According to SCAN, Ga$_2$SrLi$_2$ [I4/mmm, tetragonal] (+3% (001) biaxial strain, out-of-plane dimension fixed) has a theoretical VBM–CBM gap of 0.0 eV. According to PBE+D3(BJ), ZrHfS$_2$Se$_2$ [P$\bar{3}$m1, trigonal] (+1% (0001) biaxial strain) has a theoretical VBM–CBM gap of 0.2 eV. At the DFT (LDA) level, HgSc2S4 [P-42m] (on the lattice of HgGa2S4) shows a theoretical VBM–CBM gap of 1.1 eV. At the SCAN level, CuAu-ordered Ga2AsP [P-4m2] shows a theoretical VBM–CBM gap of 1.4 eV. Measurements on Ga2AsP (alloy, F-43m) find a band gap of 2.0 eV (300 K).